Computed values

| crystal | symmetry | method | remark | result | experiment |
|---|---|---|---|---|---|
| Co3Ni13 | Amm2, #38 | r2SCAN | - | largest local moment 2.04 μB; magnetic polarization J 1.04 T; spin polarization ratio at the Fermi energy (absolute value) 79 %; energetic preference for ferromagnetism over the lowest-lying alternative ordering 59 meV per magnetic atom | - |
| SrCaMnO4 | I4mm, #107 | r2SCAN | - | largest local moment 2.40 μB; magnetic polarization J 0.00 T; energetic preference for ferromagnetism over the lowest-lying alternative ordering -75 meV per magnetic atom | - |
| MgCoGa | Cmcm | r2SCAN | - | largest local moment 1.50 μB; magnetic polarization J 0.36 T; spin polarization ratio at the Fermi energy (absolute value) 22 %; energetic preference for ferromagnetism over the lowest-lying alternative ordering 7 meV per magnetic atom | - |
| perovskite SmNiO3 | Pnma, #62 | r2SCAN | 4f moments left out | largest local moment 0.96 μB; magnetic polarization J 0.22 T; spin polarization ratio at the Fermi energy (absolute value) 100 %; energetic preference for ferromagnetism over the lowest-lying alternative ordering 20 meV per magnetic atom | - |
| FePt2 | I41/amd, #141 | r2SCAN | - | largest local moment 3.41 μB; magnetic polarization J 1.08 T; spin polarization ratio at the Fermi energy (absolute value) 32 %; energetic preference for ferromagnetism over the lowest-lying alternative ordering 12 meV per magnetic atom | - |
| Co13Ni3 | Amm2, #38 | r2SCAN | - | largest local moment 1.94 μB; magnetic polarization J 1.74 T; spin polarization ratio at the Fermi energy (absolute value) 65 %; energetic preference for ferromagnetism over the lowest-lying alternative ordering 136.6 meV per magnetic atom | - |
| NdFe2Al | Pmma | r2SCAN | 4f moments left out; the magnetic order is undecided | largest local moment 2.53 μB; magnetic polarization J 0.66 T; spin polarization ratio at the Fermi energy (absolute value) 4 %; energetic preference for ferromagnetism over the lowest-lying alternative ordering 1 meV per magnetic atom | - |
| MnNiRhSn | F-43m, #216 | r2SCAN | - | largest local moment 3.97 μB; magnetic polarization J 0.99 T; spin polarization ratio at the Fermi energy (absolute value) 56 %; energetic preference for ferromagnetism over the lowest-lying alternative ordering 38.7 meV per magnetic atom | MnNiRhSn (L2_1 Heusler, Fm-3m): saturation moment per atom = 1.01 μB |
| Nb2Mn3Ni | P63/mmc, #194 | r2SCAN | - | largest local moment 2.99 μB; magnetic polarization J 0.00 T; spin polarization ratio at the Fermi energy (absolute value) 0.00 %; energetic preference for ferromagnetism over the lowest-lying alternative ordering -49 meV per magnetic atom | - |
| Sr3Ru2O7 | I4/mmm, #139 | r2SCAN | the magnetic order is undecided | largest local moment 1.14 μB; magnetic polarization J 0.30 T; spin polarization ratio at the Fermi energy (absolute value) 84 %; energetic preference for ferromagnetism over the lowest-lying alternative ordering 0.0 meV per magnetic atom | - |
| D03-ordered Fe3Al | - | r2SCAN | - | largest local moment 2.64 μB; magnetic polarization J 1.79 T; spin polarization ratio at the Fermi energy (absolute value) 70 %; energetic preference for ferromagnetism over the lowest-lying alternative ordering 120 meV per magnetic atom | ordered moment = 2.14 μB (for Fe, Fe I site), saturation magnetisation = 1.4 T |
| SrGd2O4 | Pnma, #62 | r2SCAN | - | largest local moment 6.85 μB; magnetic polarization J 0.00 T; energetic preference for ferromagnetism over the lowest-lying alternative ordering -3 meV per magnetic atom | ordered moment = 6.8 μB (for Gd, 1.6 K, powder neutron diffraction) |
| TiVS3 | P21/m | r2SCAN | - | largest local moment 1.60 μB; magnetic polarization J 0.00 T; spin polarization ratio at the Fermi energy (absolute value) 0.00 %; energetic preference for ferromagnetism over the lowest-lying alternative ordering -14 meV per magnetic atom | - |
| La3FeInS7 | P63, #173 | r2SCAN | the magnetic order is undecided | largest local moment 3.39 μB; magnetic polarization J 0.00 T | - |
| Y2VO5 | Pnma, #62 | HSE06 | - | largest local moment 0.71 μB; magnetic polarization J 0.00 T; energetic preference for ferromagnetism over the lowest-lying alternative ordering -7 meV per magnetic atom | - |
| trirutile FeTa2O6 | - | r2SCAN | - | largest local moment 3.46 μB; magnetic polarization J 0.00 T; energetic preference for ferromagnetism over the lowest-lying alternative ordering -3 meV per magnetic atom | ordered moment = 4.08 μB (for Fe) |
| PbCrO(BO3) | Pnma, #62 | r2SCAN+U | - | largest local moment 2.40 μB; magnetic polarization J 0.00 T; energetic preference for ferromagnetism over the lowest-lying alternative ordering -1 meV per magnetic atom | - |
| rutile-type MnF2 | - | r2SCAN+U | - | largest local moment 4.26 μB; magnetic polarization J 0.00 T; energetic preference for ferromagnetism over the lowest-lying alternative ordering -18 meV per magnetic atom | ordered moment = 5 μB (rutile, for Mn) |
| Ti3V2Mn3 | R3m, #160 | r2SCAN | the magnetic order is undecided | largest local moment 2.67 μB; magnetic polarization J 0.00 T; spin polarization ratio at the Fermi energy (absolute value) 0.00 % | - |
| CaMnBi2 | P4/nmm | r2SCAN | - | largest local moment 4.26 μB; magnetic polarization J 0.00 T; spin polarization ratio at the Fermi energy (absolute value) 0.00 %; energetic preference for ferromagnetism over the lowest-lying alternative ordering -260 meV per magnetic atom | ordered moment = 3.73 μB (for Mn, 10 K, neutron powder diffraction) |
| Fe5Pt4 | I4/mmm, #139 | r2SCAN | - | largest local moment 3.20 μB; magnetic polarization J 1.59 T; spin polarization ratio at the Fermi energy (absolute value) 55 %; energetic preference for ferromagnetism over the lowest-lying alternative ordering 96 meV per magnetic atom | - |
| GdCo4Sn6 | I-42m, #121 | r2SCAN | - | largest local moment 7.12 μB; magnetic polarization J 0.50 T; spin polarization ratio at the Fermi energy (absolute value) 5 %; energetic preference for ferromagnetism over the lowest-lying alternative ordering 46 meV per magnetic atom | - |
| V3Fe | Fm-3m | r2SCAN | - | largest local moment 1.73 μB; magnetic polarization J 0.16 T; spin polarization ratio at the Fermi energy (absolute value) 58 % | - |
| Heusler Co2ZrSn | - | r2SCAN | - | largest local moment 1.25 μB; magnetic polarization J 0.38 T; spin polarization ratio at the Fermi energy (absolute value) 100 %; energetic preference for ferromagnetism over the lowest-lying alternative ordering 119 meV per magnetic atom | saturation moment per atom = 0.453 μB (Heusler) |
| K2Ni3F8 | P21/c, #14 | r2SCAN+U | the magnetic order is undecided | largest local moment 1.74 μB; magnetic polarization J 0.38 T; energetic preference for ferromagnetism over the lowest-lying alternative ordering 0.0 meV per magnetic atom | - |
| PbNiF6 | R-3, #148 | r2SCAN | - | largest local moment 1.70 μB; magnetic polarization J 0.00 T; energetic preference for ferromagnetism over the lowest-lying alternative ordering -5 meV per magnetic atom | - |
| Ti3C2H | P-3m1 | r2SCAN | the magnetic order is undecided | largest local moment 0.19 μB; magnetic polarization J 0.00 T; spin polarization ratio at the Fermi energy (absolute value) 0.00 %; energetic preference for ferromagnetism over the lowest-lying alternative ordering -3 meV per magnetic atom | - |
| PrFeCo4 | P-6m2, #187 | r2SCAN | 4f moments left out | largest local moment 2.91 μB; magnetic polarization J 1.20 T; spin polarization ratio at the Fermi energy (absolute value) 53.5 %; energetic preference for ferromagnetism over the lowest-lying alternative ordering 73 meV per magnetic atom | - |
| Sr4V4O11 | Pm, #6 | r2SCAN+U | - | largest local moment 1.34 μB; magnetic polarization J 0.30 T; energetic preference for ferromagnetism over the lowest-lying alternative ordering 1 meV per magnetic atom | - |
| CuCrZrSe4 | P4122, #91 | r2SCAN | - | largest local moment 2.92 μB; magnetic polarization J 0.00 T; energetic preference for ferromagnetism over the lowest-lying alternative ordering -1 meV per magnetic atom | - |
| Mn3Se2S4 | Pbca | HSE06 | - | largest local moment 4.43 μB; magnetic polarization J 0.00 T; energetic preference for ferromagnetism over the lowest-lying alternative ordering -63 meV per magnetic atom | - |
| FeCrO3 | R-3, #148 | r2SCAN | - | largest local moment 3.77 μB; magnetic polarization J 0.47 T; energetic preference for ferromagnetism over the lowest-lying alternative ordering -208 meV per magnetic atom | - |